Simulation summary

Crystal; Symmetry; Case; Theory; Remark; Atomic volume [A^3/atom]; experiment
AgAl₂Te₄; P-42m; -; GGA-PBEsol; -; 30.5; -
RbCl₂; I4/mmm; +1.5% biaxial strain in the (110) plane; r2SCAN meta-GGA; -; 36.4; -
SnSiC₂; R3m; -; r²SCAN+rVV10; -; 13.5; -
CuZrP₂; P4/nmm; at 1.5 GPa; GGA-PBEsol; -; 14.5; -
EuNi₅; P6/mmm; -; PET-OMat-S (machine-learned potential); -; 14.0; volume 13.71 Å³/atom (diffraction)
K₂SrSb₂O₇; I4/mmm; -; GGA-PBEsol; -; 14.3; -
MgVF₅; C2/c; -; GGA-PBEsol; -; 11.9; -
MnPt3Se8; C2/m; -; r²SCAN+rVV10; -; 21.2; -
CoCu₇; Fm-3m; -; EAM (force field); not the ground state; 11.7; -
Rb₄BeAsP; P1; -; HSE06 hybrid DFT; -; 37.6; -
Cd₅Be₃S₇Te; Cm; -; GGA-PBEsol; -; 21.2; -
Cs₂PdHgBr₆; I4/mmm; -; PET-OMat-S (machine-learned potential); -; 36.8; -
V₃NbFe₂; P4/mmm; -; DFT-LDA; -; 12.4; -
TaAl; P4/mmm; -; PET-OMat-S (machine-learned potential); -; 16.8; -
Y₂ScGaN₄; Fmmm; -; MACE-MPA-0 (machine-learned potential); -; 12.8; -
LaMnSiN; P4/nmm; -; BEEF-vdW; -; 15.8; -